First-principles data

At the PBEsol level, a (111)-oriented surface of Ni3Ga (Pm-3m) (slab thickness = 4.1 Å) shows a workfunction of 5.0 eV.
According to LDA, the (11-20) surface of FePtSi4 (R-3m) (7.6 Å film) (remark: doubtful) has a workfunction of 5.0 eV.
According to r2SCAN, a (11-20)-oriented surface of VWCN (R3m) (slab thickness = 9.1 Å) has a workfunction of 4.4 eV.
At the LDA level, a (111) thin film of LiAu3 (thickness ~9 Å, Al replacing the outermost Au atoms) shows a workfunction of 4.3 eV.
According to LDA, the (010) surface of IrPtSi2 (P21/m) (3.5 Å film) has a workfunction of 4.8 eV.
At the PBE level, a (11-20)-oriented surface of ordered Ta0.5Nb0.5N (P-6m2) (slab thickness = 10.3 Å) shows a workfunction of 3.9 eV.
At the PBEsol level, a (010)-oriented surface of ordered Zr0.5Ti0.5Si (Pmc21) (slab thickness = 5.1 Å) shows a workfunction of 4.0 eV.
At the PBEsol level, the (100) surface of NaMnSb (P4/nmm) (6.5 Å film) (remark: not the ground state) shows a workfunction of 3.2 eV.
According to revPBE, a (101)-oriented surface of CsMn2P2 (I4/mmm) (slab thickness = 3.6 Å) has a workfunction of 3.5 eV.
According to PBEsol, the (010) surface of Nb4As3P (Cm) (6.8 Å film) has a workfunction of 4.1 eV.
According to optB88-vdW, a (100)-oriented surface of MnP-type CrP (slab thickness = 7.9 Å) (remark: doubtful) has a workfunction of 5.0 eV.
At the rev-vdW-DF2 level, a (010)-oriented surface of HfMo (Cmmm) (slab thickness = 14.7 Å) shows a workfunction of 4.2 eV.
According to revTPSS, a (11-20)-oriented surface of LiCoO2 (P63mc) (slab thickness = 4.3 Å) has a workfunction of 4.6 eV. Experiment gives LiCoO2 (R-3m) a work function of 4.36 eV (p-type).
According to PBEsol, the (001) surface of NiSbS (P213) (8.8 Å film) has a workfunction of 4.6 eV.
At the r2SCAN level, a (001) thin film of TiSi2 (~7 Å thick) shows a workfunction of 4.5 eV.
According to optB88-vdW, an ultrathin sheet of 1T-TaS2 (layer count 1) has a workfunction of 5.2 eV. As measured, TaS2 (P-3m1) has a work function of 5.2 eV.
At the PBEsol level, the (111) surface of L12 TiCo3 (Pm-3m) (8.2 Å film) shows a workfunction of 4.9 eV.
According to rev-vdW-DF2, an ultrathin sheet of MoSn2S6 (R-3) (2-layer stack) (remark: doubtful: the cells may differ in a second way, such as a distortion that only some of them made, so their differences needn't come from the stated change) has a workfunction of 6.0 eV.
According to r2SCAN, a (010)-oriented surface of Ta2Nb2CN3 (C2/m) (slab thickness = 4.5 Å) has a workfunction of 4.2 eV.
At the PBEsol level, an ultrathin sheet of NiO shows a workfunction of 5.0 eV.
According to PBEsol, a neutral Te vacancy in a sheet of HfSTe (supercell of 36 atoms at an in-plane biaxial strain of +2%) (remark: doubtful) has a workfunction of 4.5 eV.
According to LDA, a (110)-oriented surface of Mn2CoNi (P4/mmm) (slab thickness = 6.1 Å) has a workfunction of 4.4 eV.
According to PBE, a (100)-oriented surface of ordered W0.5Mo0.5N (Imm2) (slab thickness = 8.6 Å) has a workfunction of 4.4 eV.
According to PW91, a (110) film of NaBi (about 12 Å thick ({100} on the underlying cubic axes), with Cd for the outermost Na) has a workfunction of 4.2 eV.
At the PBEsol level, a (11-20)-oriented surface of Zr2CS MAX phase (P63/mmc) (slab thickness = 5.1 Å) shows a workfunction of 3.5 eV.
According to PBE, a (010)-oriented surface of ordered W0.75Mo0.25Si2 (Cmmm) (slab thickness = 7.9 Å) has a workfunction of 4.5 eV.
At the r2SCAN level, a (100) thin film of PdSi (thickness ~11 Å, Ge replacing the outermost Si atoms) shows a workfunction of 4.8 eV.
According to PBE+D3(BJ), an ultrathin sheet of TaMoS4 (Pm) (2-layer stack) has a workfunction of 6.0 eV.
At the LDA level, a (0001)-oriented surface of La3Sc (P63/mmc) (slab thickness = 8.5 Å) shows a workfunction of 3.4 eV.
According to LDA, a sheet of PbSiAs2 (R3m) (2 layers) (remark: doubtful) has a workfunction of 3.8 eV.
According to PBE, a (11-20)-oriented surface of Pb3SeTe2 (P-3m1) (slab thickness = 6.8 Å) has a workfunction of 4.4 eV.
According to PBEsol, a (110) thin film of Cu (thickness ~10 Å, Rh replacing the outermost Cu atoms) has a workfunction of 4.9 eV.